Simulation summary

compound, space group, functional, result, observed
HfGe2O6, No. 15, DFT (r2SCAN), volume per atom 14.0 A^3/atom, -
spinel magnesium cobaltite, -, DFT (r2SCAN), modulus of rigidity (G) 84 GPa; E 222 GPa, -
Fe2IrGa, No. 216, DFT (r2SCAN), net spin moment 1.45 μB per atom, -
Ti2CuSb3, No. 115, r2SCAN+rVV10, volume per atom 19.5 A^3/atom, volume = 22.18 Å³/atom (diffraction)